NbTi3Si2Ge2 (Pmmm); PBEsol; lattice constant a 3.606 Å; lattice constant b 4.484 Å; lattice constant c 7.511 Å; density 5.988 g/cm³; mean distance to the nearest neighbour 2.595 Å; shortest distance from Ti to its first shell of neighbours 2.571 Å
LaYAl2O6 (I-42m), -1.2% biaxial strain in the (001) plane; PBEsol; lattice constant a 5.199 Å; lattice constant c 7.614 Å; density 6.096 g/cm³; mean distance to the nearest neighbour 1.988 Å; shortest distance from La to its first shell of neighbours 2.477 Å; longest distance from La to its first shell of neighbours 2.858 Å
SnPbO2 (Cmc21), +4.5% biaxial strain in the (001) plane; rev-vdW-DF2; lattice constant a 5.009 Å; lattice constant b 5.372 Å; lattice constant c 11.38 Å; density 7.764 g/cm³; mean distance to the nearest neighbour 2.161 Å; shortest distance from Pb to its first shell of neighbours 2.288 Å
CoNi2Si6 (Immm), uniaxial strain ε = +2% along [100]; PBEsol; lattice constant a 3.855 Å; lattice constant b 5.289 Å; lattice constant c 11.32 Å; density 4.959 g/cm³; mean distance to the nearest neighbour 2.305 Å; shortest distance from Si to its first shell of neighbours 2.293 Å
HoCo4B4 (P4_2/nmc); PBE; lattice constant a 4.996 Å; lattice constant c 6.960 Å [measured: a = 5.02, c = 7.003 Å (298 K)]
Sn3SiGe5C9 (P31m), under biaxial strain of +2% in the (0001) plane; PBEsol; lattice constant a 5.872 Å; lattice constant c 8.127 Å; density 5.853 g/cm³; mean distance to the nearest neighbour 1.995 Å; shortest distance from Ge to its first shell of neighbours 1.946 Å; longest distance from Ge to its first shell of neighbours 2.084 Å
Hf2ZrNbO8 (Amm2), +1% biaxial strain in the (010) plane; PBEsol; lattice constant a 3.592 Å; lattice constant b 7.055 Å; lattice constant c 10.31 Å; density 8.508 g/cm³; mean distance to the nearest neighbour 2.047 Å; shortest distance from Nb to its first shell of neighbours 2.025 Å
MoSn2S6 (C2/m); rev-vdW-DF2; lattice constant a 19.50 Å; lattice constant b 3.520 Å; lattice constant c 5.626 Å; density 4.523 g/cm³; mean distance to the nearest neighbour 2.487 Å; β of the conventional cell 91.31 °
SrSnNbTiO6 (F-43m), P = 7.5 GPa; PBE; lattice constant a 7.904 Å; density 5.961 g/cm³; mean distance to the nearest neighbour 2.130 Å; shortest distance from Nb to its first shell of neighbours 1.991 Å; longest distance from Nb to its first shell of neighbours 1.991 Å; change in volume -3.929 %
GaAlNAs (Pmm2), under biaxial strain of +1.5% in the (001) plane; PBE; lattice constant a 3.574 Å; lattice constant b 3.733 Å; lattice constant c 5.030 Å; density 4.594 g/cm³; mean distance to the nearest neighbour 2.125 Å; shortest distance from As to its first shell of neighbours 2.393 Å
Ba2Ni5Ge4 (C2/m), under biaxial strain of +0.8% in the (010) plane; r2SCAN; lattice constant a 12.57 Å; lattice constant b 4.014 Å; lattice constant c 9.615 Å; density 6.692 g/cm³; mean distance to the nearest neighbour 2.509 Å; shortest distance from Ba to its first shell of neighbours 3.381 Å [measured: Ba2Ni5Ge4 (C2/m): a = 12.523, b = 4.056, c = 9.503 Å (on the paper's own axes)]
Pb4SSeTe2 (Pmm2); r2SCAN; lattice constant a 4.439 Å; lattice constant b 6.360 Å; lattice constant c 8.935 Å; density 7.867 g/cm³; mean distance to the nearest neighbour 3.067 Å; shortest distance from Se to its first shell of neighbours 3.038 Å
Ag2In4Sn (I4mm); PBEsol; lattice constant a 3.209 Å; lattice constant c 30.95 Å; density 8.271 g/cm³; mean distance to the nearest neighbour 3.027 Å; shortest distance from Ag to its first shell of neighbours 2.836 Å; longest distance from Ag to its first shell of neighbours 3.577 Å
Mg3Zn5O8 (Imm2), under biaxial strain of -0.75% in the (010) plane; PBE; lattice constant a 6.539 Å; lattice constant b 7.969 Å; lattice constant c 7.842 Å; density 4.290 g/cm³; mean distance to the nearest neighbour 1.963 Å; shortest distance from O to its first shell of neighbours 1.948 Å